pyrite-type SiN2, +2.4% biaxial strain in the (001) plane / LDA / calculated lowest direct band-gap energy E_dir: 5.589 eV
triclinic C2H6N10S2 (space group No. 2), -0.5% biaxial strain in the (001) plane / HSE06+D3 / longest C–neighbour distance in the first coordination sphere: 1.445 Å / (001) out-of-plane strain: 0.232 %
triclinic Al5Ga3P4As4 (space group No. 1), -1.5% uniaxial strain along [100] / GFN1-xTB (tight binding) / volume per atom: 18 Å3/atom
orthorhombic W3MoSe6Te2 (space group No. 25) / r²SCAN+rVV10 (remark: doubtful) / effective mass of electrons: 0.59 m0
orthorhombic hafnium silicate (space group No. 47) / MACE-MPA-0+D3(BJ) (machine-learned potential) / volume per atom: 10 Å3/atom [expt.: HfSiO4 (I41/amd): volume = 10.73 Å³/atom (diffraction)]
trigonal InSnCrCl6 (space group No. 143), +3% shear strain between [1-100] and [11-20] / PBEsol+DMFT / long-time d-shell moment in the paramagnet (maximum over sites): 3.034 Bohr magnetons / max. d-shell μ_inst: 3.194 Bohr magnetons
triclinic CoAuInSb (space group No. 2) / mBEEF (remark: doubtful: it includes the strain energy of another functional's geometry) / heat of formation: -0.1 eV per atom
LaPdMnGe2 (space group I-4m2), spins parallel / r2SCAN / volume per atom: 20 Å3/atom
tetragonal HfTiZr4Ga4 (space group No. 83) / PBEsol / calculated band-gap energy: 0.0 eV
cubic scandium fluoride / GW (G₀W₀@PBE) / calculated band-gap energy: 11.1 eV
rhombohedral CdTlSbS (space group No. 160) / MACE-MPA-0 (machine-learned potential) / volume per atom: 32 Å3/atom
Mg2Cd2S3Se (space group Pmm2) / HSE06 / calculated band-gap energy: 2.9 eV
rock-salt cadmium telluride, +0.8% uniaxial strain along [001] / HSE06 / volume per atom: 28 Å3/atom [expt.: unstrained CdTe (F-43m): volume = 34.01 Å³/atom (diffraction)]
orthorhombic Y4BiSb3 (space group No. 65), at 4 GPa / OFR2 / density of electronic states g(E) within roughly 0.2 eV on either side of the Fermi level: 0.127 states/eV per atom
MnCoNi14 (space group Amm2), -3.6% uniaxial strain along [010] / PBEsol / volume per atom: 10 Å3/atom
monoclinic C20H28Cl2O4 (space group No. 14) / rVV10 / shear modulus (VRH average): 4.75 GPa / VRH Young's modulus: 12.71 GPa / Poisson's ratio (Hill): 0.338
cubic Sr2ZrTaO6 (space group No. 225) / SevenNet-l3i5 (machine-learned potential) / heat of formation: -3.0 eV per atom
tetragonal WCrO6 (space group No. 129), at 10 GPa / r2SCAN / density of electronic states g(E) within roughly 0.4 eV on either side of the Fermi level: 0.120 states/eV per atom
triclinic silver(II) hexafluoroantimonate (space group No. 2) / rVV10 / heat of formation: -2.1 eV per atom
AgNi3Cu3Al (space group R3m) / PBEsol / volume per atom: 12 Å3/atom
trigonal Au3Ag6Sn2Bi (space group No. 156) / r2SCAN / density of electronic states g(E) within roughly 0.4 eV on either side of the Fermi level: 0.300 states/eV per atom
Cu2CoAl3 (space group P4/mmm) / PET-OMat-S (machine-learned potential) / shear modulus (VRH average): 50.93 GPa / VRH Young's modulus: 135.5 GPa / C11: 157.3 GPa / C12: 129.7 GPa / C13: 114.3 GPa / C33: 169.6 GPa
rhombohedral Ga4Al3NP6 (space group No. 160) / EV93 / harmonic average of the effective mass of holes over crystal directions: 0.347 m0
B5PAs2Sb2 (space group I-4m2) / WC / effective mass of electrons: 0.47 m0
Cr3Te2Se2 (space group C2/m), spins ferromagnetic / HSE06 / magnetization M: 1.4 μB/atom
Cu4Cl2IBr (space group I-4) / ωB97X / calculated lowest direct band-gap energy E_dir: 6.987 eV
orthorhombic FeCoNi (space group No. 62) / PBEsol / lowest zone-center optical phonon frequency (negative if imaginary): 112.9 1/cm
trigonal GaSF (space group No. 156), at 0.5 GPa / HSE06+D3 / unit cell dimension a: 3.635 Å / lattice parameter c: 5.036 Å / density: 3.480 g/cm³ / mean nearest-neighbour (NN) spacing: 1.935 Å / volumetric strain: -1.677 %
orthorhombic Cd2Mg3S3Se2 (space group No. 44), -0.8% biaxial strain in the (010) plane / optB88-vdW / calculated band-gap energy: 1.9 eV
tetragonal FePd2Zn (space group No. 139), spins 90° spiral / r2SCAN / magnetization M: 0.0 μB/atom
C14H20CuF12N2O2 (space group P2/c) / EV93 / largest local magnetic moment (spin contribution): 0.566 Bohr magnetons
tetragonal YAlO2S (space group No. 99), -3.6% biaxial strain in the (001) plane / WC / calculated lowest direct band-gap energy E_dir: 3.139 eV